Pb₃Cs₄GeBr₁₂ in Im3̄m / DFT-PBEsol / volume: 39 Å³ per atom
Fe₃TeO₆ in R3 / CHGNet 0.3.0 (machine-learned potential) / lowest optical phonon at the zone centre (negative if imaginary): 91.47 cm⁻¹
ZnCoO₂ in P3m1, +2.4% (0001) biaxial strain / rigid-ion Morse (force field) / volume: 12 Å³ per atom
PbCl₂, 2D sheet / DFT (LDA) / electron affinity: 4.4 eV
Ge₂Bi₂S₅ in Cm / PET-MAD-S 1.6 (machine-learned potential) / volume: 26 Å³ per atom
PbSe in F-43m / LDA (VWN) (remark: doubtful: it includes the strain energy of another functional's geometry) / energy relative to the rocksalt structure: 301.6 meV/atom
PbSi₇ in Pm / DFT-PBE / density of states within about 0.4 eV of the Fermi level: 0.081 states/eV per atom
Al₂Sc₃Y₂N₇ in R3m, +1% (0001) biaxial strain / DFT-PBEsol / strain normal to the (0001) plane: -0.434 %
L12 TaRh3 in Pm-3m / DFT-PBEsol / lattice constant a: 3.846 Å / density: 14.29 g/cm³ / mean distance to the nearest neighbour: 2.720 Å [lab value: a = 3.86 Å]
Bi2TaNbO8 in Pm, -3% uniaxial strain along [100] / DFT-PBEsol / energy relative to the unstrained cell: 3.268 meV/atom / uniaxial stress, positive in tension: -2.251 GPa
TiVMoN3 in P3m1, at 6 GPa / DFT (LDA) / density of states within about 0.2 eV of the Fermi level: 0.492 states/eV per atom
ScInN2 in Cm / DFT-HSE06 / calculated band gap: 2.6 eV
Zn₂SeTe in P3m1, shear strain of +4.5% between the [112̄0] and [11̄00] directions / Stillinger-Weber (force field) / energy relative to the unstrained cell: 5.584 meV/atom / shear stress: 1.522 GPa
GaAlO3 in I4/mcm / DFT-PBEsol / hole mass (harmonic mean over directions): 1.316 m_e
Fe₃MnB₄ in Pm, +1% (001) biaxial strain / DFT-PBEsol / lattice constant a: 4.044 Å / lattice constant b: 2.981 Å / lattice constant c: 5.288 Å / density: 6.920 g/cm³ / mean distance to the nearest neighbour: 1.967 Å / shortest distance from Fe to its first shell of neighbours: 2.121 Å
AlB₅N₆ in R32, +1% (0001) biaxial strain / PBE0@PBE / calculated smallest direct gap: 5.859 eV
MgSnC2N4 in C2/m / DFT-PBE / volume: 14 Å³ per atom
TaVO5 in P21/m, at 3 GPa / r²SCAN+rVV10 / hole mass (harmonic mean over directions): 2.395 m_e
In2AlSb3 in C2221 / PET-OMAD-S+D3(BJ) (machine-learned potential) / shear modulus (Hill average): 21.81 GPa / Young's modulus (Hill average): 56.91 GPa / Poisson's ratio (Hill average): 0.305 / Vickers hardness (empirical estimate): 3.293 GPa / longitudinal speed of sound in a polycrystal: 3.769 km/s / transverse speed of sound in a polycrystal: 1.997 km/s
Al₃Mn₆TiAs₃ in P6̄m2 / DFT (LDA) (remark: doubtful: it includes the strain energy of another functional's geometry) / formation energy: -0.2 eV per atom
InLiO in P4/mmm / DFT-r2SCAN / density of states within about 0.2 eV of the Fermi level: 0.126 states/eV per atom
NaRbH₂O₂ in Pm, +1% (001) biaxial strain / DFT-PBE / lowest optical phonon at the zone centre (negative if imaginary): 71.87 cm⁻¹
Rh₂O₃ in R3̄c / PW91 / mean electron effective mass: 2.64 electron masses
CdAuSc₂Ge₂ in Pmm2 / DFT-PBEsol / formation energy: -0.5 eV per atom